First-principles data

| Crystal | Space group | Functional | Remark | Magnetic moment [μB/atom] | measured |
|---|---|---|---|---|---|
| RbSm2CuSe4 | Cmcm | hybrid DFT (HSE06) | 4f moments left out | 0.00 | - |
| InGa3Te4 | P63mc | r²SCAN+rVV10 | - | 0.00 | - |
| KMnTe2 | I-4m2 | DFT (r2SCAN) | - | 1.00 | - |
| RaMnS2 | Cmcm | r²SCAN+rVV10 | - | 0.00 | - |
| scheelite-type CaMoO4 | I41/a | r²SCAN+rVV10 | - | 0.00 | - |
| TiW2Si6 | C222 | DFT (r2SCAN) | - | 0.00 | - |
| La6Ir2O | P21/c | DFT (r2SCAN) | - | 0.00 | - |
| ScNiSi | Pnma | DFT (r2SCAN) | - | 0.00 | - |
| LaY3S6 | R-3 | r²SCAN+rVV10 | - | 0.00 | - |
| ZnC3O3N5H5 | Cc | r²SCAN+rVV10 | - | 0.00 | - |
| NbRhSb | F-43m | DFT (r2SCAN) | - | 0.33 | - |
| CdWN2 | P63mc | r²SCANh | - | 0.00 | - |
| Mn5SiB2 | I4/mcm | DFT (r2SCAN) | - | 1.21 | saturation moment per atom 0.7664 μB (polycrystal, 5 K, SQUID magnetometry) |
| Ti6RhGa5 | Immm | DFT (r2SCAN) | the magnetic order is undecided | 0.00 | - |
| Hf4TiN5 | R-3m | DFT (r2SCAN) | - | 0.00 | - |
| SrIn2P2 | P63/mmc | r²SCANh | - | 0.00 | - |
| Sr4Cu2O7 | P21/c | r²SCAN+U+rVV10 | - | 0.00 | - |
| Mg4VO5 | I4/m | DFT (r2SCAN) | - | 0.00 | - |
| Ag2SnSeS2 | Cmc21 | DFT (r2SCAN) | - | 0.00 | - |
| zircon GdVO4 | - | r²SCAN+U | - | 0.00 | - |
| TiMo(PO4)3 | R3c | DFT (r2SCAN) | the magnetic order is undecided | 0.06 | - |
| BiAuSe | Pca21 | r²SCAN+D4 | - | 0.00 | - |
| MgGa2SiN4 | I-42m | hybrid DFT (HSE06) | - | 0.00 | - |
| Ca2BN2F | Pnma | DFT (r2SCAN) | - | 0.00 | - |
| AgCuCdSiSe4 | Pc | DFT (r2SCAN) | - | 0.00 | - |
| Al2Se3 | R-3m | HSE06+D3 | - | 0.00 | - |
| WTeSe | C2/m | rev-vdW-DF2 | - | 0.00 | - |
| LuInO3 | Ibca | r²SCANh | - | 0.00 | - |
| Zn2TaN3 | P31m | hybrid DFT (HSE06) | - | 0.00 | - |
| Zr2Fe3Al | P63/mmc | DFT (r2SCAN) | - | 0.00 | - |
| Ag3AsS4 | Pmn21 | HSE06+D3 | - | 0.00 | - |
| pilsenite (Bi4Te3) | R-3m | vdW-DF3-opt2 | - | 0.00 | - |